Calculated properties

According to PBE0@PBE, BiGe2Sb3Te8 in Pm ((001) biaxial strain, ε = +1%) (remark: doubtful: the step to a band edge, which was taken from another method's bands, may not hold here) has a computed minimum direct band gap of 0.991 eV. At the r²SCAN level, Ge6Si5Sn in P3m1 ((0001) biaxial strain, ε = +3%) shows a mean atomic volume of 23.7 Å^3/atom. According to MACE-MPA-0 (machine-learned potential), AsB2Sb in P-4m2 has a VRH shear modulus G of 56.08 GPa, an E_VRH of 147.0 GPa, an elastic modulus C11 of 204.2 GPa, an elastic modulus C12 of 69.43 GPa, an elastic modulus C13 of 105.4 GPa and an elastic modulus C33 of 195.8 GPa. At the GGA-PBE level, 2H delafossite CuGaO2 (biaxially strained by +2% in the (0001) plane, cell otherwise fixed) (remark: without LO-TO splitting) shows a highest Γ-point phonon frequency of 690 1/cm. In experiments on unstrained CuGaO2 (rhombohedral delafossite, R-3m), the highest zone-centre phonon is 729 cm⁻¹ (Raman spectroscopy). At the optB88-vdW level, PdPtSe3Te in Pc ((001) biaxial strain, ε = +2%) (remark: doubtful: it relaxed to a cell whose proportions differ from the given one's by over 8%) shows a computed band gap of 0.16 eV. According to PW91, AgAl in R-3m (started as CuPt type) (remark: doubtful: it includes the strain energy of another functional's geometry) has an energy relative to the Cmmm phase of -49.09 meV per atom. According to r²SCAN, Mo2As2O in R-3m (+3% uniaxial strain along [0001]) has a unit cell dimension a of 4.239 Å, a unit-cell parameter c of 19.77 Å, a mass per unit volume of 5.794 g cm⁻³, an average nearest-neighbour interatomic distance of 2.115 Å and a mean transverse normal strain of -0.191 %. According to GGA-PBE, Al6Ca2Ga6Ni5 in R-3m has a heat of formation of -0.36 eV per atom. At the GGA-PBEsol level, GaO6SbSr2 in P4/mbm shows a mass per unit volume of 6.257 g cm⁻³, an average nearest-neighbour interatomic distance of 2.090 Å, a unit cell dimension a of 5.493 Å and a unit-cell parameter c of 8.140 Å. As measured, GaO6SbSr2 (tetragonal, I4/m) has a density of 6.22 g/cm³. According to LDA, Cs2FeS2 in Ibam (remark: doubtful) has a computed band gap of 0.00 eV. According to r²SCAN, Br3Cl5Zr2 in P1 ((001) biaxial strain, ε = +2%) has a computed band gap of 3.47 eV. According to r²SCAN, GeHf3O8 in Cmmm (remark: doubtful) has an electron effective mass of 0.77 m₀. According to PBE+D3(BJ), AsF8Ta in Cmmm (P = 2 GPa) (remark: doubtful: the result may have an error that comes from the set-up or the analysis) has an electron effective mass of 1.25 m₀. At the GGA-PBEsol level, FeLa2O4 in Fmmm (remark: not the ground state) shows a heat of formation of -2.72 eV per atom. At the GGA-PBEsol level, Ca2O6SnTi in P4/mmm (with the lattice vectors of Pb2TiSnO6) shows an average nearest-neighbour interatomic distance of 2.125 Å and an average distance from the Ca site to its 12 nearest neighbors of 2.828 Å. According to GGA-PBE, MoSi in P2_13 has a density of states within about 0.2 eV of the Fermi energy of 0.686 states/eV per atom. According to PBE+D3, wurtzite SZn has a mean atomic volume of 19.5 Å^3/atom. As measured, it has a volume of 19.81 Å³/atom (diffraction). At the PET-OMat-S (machine-learned potential) level, Sc2TaNbN4 in P3m1 (-1.2% biaxial strain in the (11-20) plane) shows a mean atomic volume of 10.8 Å^3/atom. According to r²SCAN, Hf2O6RbSc in Amm2 (P = 7.5 GPa) has a hole effective mass (harmonic mean over directions) of 1.714 m₀. At the GGA-PBE level, AsFHg2 in P-6m2 ((0001) biaxial strain, ε = +1.5%) (remark: doubtful) shows a strain energy of 3.088 meV per atom. According to PET-OMAD-S (machine-learned potential), NbTi in Pm-3m has an aggregate compressional wave velocity VP of 4.129 km/s, a transverse sound velocity vt of the polycrystalline aggregate of 0.538 km/s and an elastic Debye temperature θD of 71.57 K. As measured, Ti0.5Nb0.5 (alloy, Im-3m) has a Debye temperature of 236 K (calorimetric, read from smoothed curve through measured data, low-temperature specific heat). According to LDA, HfO6SnSr2 in I4/m has an electron effective mass of 0.39 m₀. According to PBE+D3(BJ), Bi2SeTe2 in R-3m has a unit cell dimension a of 4.298 Å, a unit-cell parameter c of 29.74 Å, a mass per unit volume of 7.874 g cm⁻³, an average nearest-neighbour interatomic distance of 3.058 Å, a shortest Te–neighbor distance in the first coordination shell of 3.051 Å and a maximum distance from Te to its first-shell neighbors of 3.051 Å. Experimentally, it has a = 4.281, c = 29.922 Å (powder X-ray diffraction) and a density of 8.08 g/cm³ (kawazulite, calculated from X-ray cell). According to GGA-PBE, Al3GaSb4 in R3m ((0001) biaxial strain, ε = -0.75%) has a mean atomic volume of 29.9 Å^3/atom. At the GW (G₀W₀@PBE) level, AsBeLi in P4/nmm ((110) biaxial strain, ε = +2.25%) shows a computed band gap of 1.79 eV. At the HSEsol level, La4MnOS6 in P6_3mc (remark: not the ground state) shows a magnetic moment per atom of 0.42 μB/atom. At the r²SCAN level, a nanosheet of S4SnTa (biaxial in-plane strain ε = +2.4%) shows an E_vac − EF of 5.77 eV. At the LDA level, Al3As2P in Imm2 shows a hole effective mass (harmonic mean over directions) of 0.274 m₀, a VRH shear modulus G of 44.92 GPa, an E_VRH of 113.3 GPa, a Hill-averaged Poisson ratio of 0.261 and a Vickers hardness (empirical model) of 6.782 GPa. At the HSE level, BaIPPb in Pmm2 (P = 2 GPa) shows a computed band gap of 0.48 eV. According to MACE-MPA-0 (machine-learned potential), Ag2CuIn in I-4m2 has an elastic modulus C44 of 32.09 GPa and a Hill-averaged Poisson ratio of 0.396. According to GGA-PBEsol, Hf2N5Nb2Zr in Imm2 has a mean atomic volume of 11.1 Å^3/atom. At the GGA-PBEsol level, rock-salt AgF shows a mean atomic volume of 14.5 Å^3/atom. In the lab, it shows a volume of 14.89 Å³/atom (diffraction).